r²SCAN+rVV10 gives Na$_2$ZrO$_3$ (space group C2/m) an E$_f$ of -2.85 eV per atom. In experiments on Na2ZrO3 (C2/c), the formation enthalpy is -1686 kJ/mol, or -2.913 eV/atom (powder, 298.15 K, hydrofluoric-acid solution calorimetry).
optB86b-vdW predicts that CHAsO (space group Pmn2$_1$) has an E$_f$ of -0.10 eV per atom.
r²SCAN+rVV10 gives TiNF (space group I4$_1$md) an E$_f$ of -2.39 eV per atom.
r2SCAN meta-GGA predicts that Nb$_6$C$_5$ (space group P3$_1$12) has an E$_f$ of -0.70 eV per atom.
rev-vdW-DF2 gives RbOH·H$_2$O (space group Cmc2$_1$) an E$_f$ of -1.27 eV per atom. In the lab, RbOH(H2O) (phase not stated) shows a formation enthalpy of -177.8 kcal/mol (298 K).
r2SCAN meta-GGA gives Ra$_2$BaAu$_2$ (space group P4/mbm) an E$_f$ of -0.60 eV per atom.
r2SCAN meta-GGA predicts that CsOs$_3$O$_9$ (space group P6/mmm) has an E$_f$ of -1.29 eV per atom.
r2SCAN meta-GGA gives MgHgIn (space group P4mm) an E$_f$ of -0.13 eV per atom.
r2SCAN meta-GGA predicts that AgBC$_4$N$_4$ (space group P$\bar{4}$3m) has an E$_f$ of 0.30 eV per atom.
DFT (PBEsol) predicts that LaNbO$_4$ (space group I4$_1$/amd) has an E$_f$ of -3.13 eV per atom.
r²SCAN+rVV10 predicts that BeGa$_2$Te$_4$ (space group I$\bar{4}$) has an E$_f$ of -0.41 eV per atom.
r²SCAN+D4 predicts that SbO(OH) (space group P21) has an E$_f$ of -1.28 eV per atom.
HSE06 hybrid DFT gives ZnSiAs$_2$ (space group Pna2$_1$) an E$_f$ of -0.27 eV per atom. Experimentally, ZnSiAs2 (I-42d) has a formation enthalpy of -92.9 kJ/mol.
r2SCAN meta-GGA gives V$_3$CAs (space group Cmcm) an E$_f$ of -0.60 eV per atom.
r2SCAN meta-GGA gives NaAsS$_2$ (space group Cc) an E$_f$ of -0.72 eV per atom.
r2SCAN meta-GGA predicts that Cs$_2$CaSnO$_4$ (space group Pnma) has an E$_f$ of -2.07 eV per atom.